Simulation summary

Na2AlBC2 (space group P-6m2), external pressure of 4 GPa
functional: DFT-LDA
theoretical band gap: 0.0 eV

Cu3S2Se (space group P-6m2), biaxial ε_∥ = -1.5%, (0001) plane
functional: DFT (PBEsol)
volume: 17 Å³/atom

PdNiGe2 (space group Pmc21)
functional: DFT (PBEsol)
density of states within about 0.2 eV of the Fermi level: 0.259 states/eV per atom

β-silicon carbide, ε_biax = +3% in the (111) plane, all other strains zero
functional: GFN1-xTB (tight binding)
energy relative to the unstrained cell: 31.15 meV/atom
mean in-plane stress, positive in tension: 13.83 GPa

CSi2 (space group I-4m2)
functional: DFT (PBEsol)
elastic constant C33: 289.0 GPa
elastic constant C44: 89.08 GPa
Poisson's ratio (Hill average): 0.300
Vickers hardness (empirical estimate): 10.86 GPa
longitudinal speed of sound in a polycrystal: 9.270 km/s
transverse speed of sound in a polycrystal: 4.951 km/s

CuO (copper(II) oxide) (space group P42/mmc), +2% uniaxial deformation along [110]
functional: PET-MAD-S 1.6 (machine-learned potential)
remark: without LO-TO splitting
highest zone-center phonon frequency: 544 cm-1
experiment: unstrained CuO (monoclinic tenorite, C2/c): highest zone-centre phonon 633.5 cm⁻¹ (powder, in situ Raman)

In4C2Sn (space group R3m)
functional: rev-vdW-DF2
density of states within about 0.2 eV of the Fermi level: 0.298 states/eV per atom

3R-molybdenum diselenide, biaxial ε_∥ = +1%, (0001) plane
functional: rev-vdW-DF2
strain normal to the (0001) plane: -0.679 %

Zr2CSi (space group R-3m), external pressure of 2 GPa
functional: DFT (PBEsol)
theoretical band gap: 0.0 eV

CdHgZnSe3 (space group P3m1)
functional: Stillinger-Weber (force field)
remark: without LO-TO splitting
highest zone-center phonon frequency: 314 cm-1

InZn3 (space group Pmm2)
functional: revTPSS
density of states within about 0.2 eV of the Fermi level: 0.340 states/eV per atom
mean Fermi velocity: 11.46 10⁵ m/s

TlSe (thallium monoselenide) (space group P63/mmc), starting model isostructural with NiAs
functional: DFT (PBE)
bulk modulus: 40 GPa
experiment: TlSe (TlSe type (TlSe I), I4/mcm): bulk modulus 26.8 GPa (polycrystal, 298 K, high-pressure X-ray diffraction)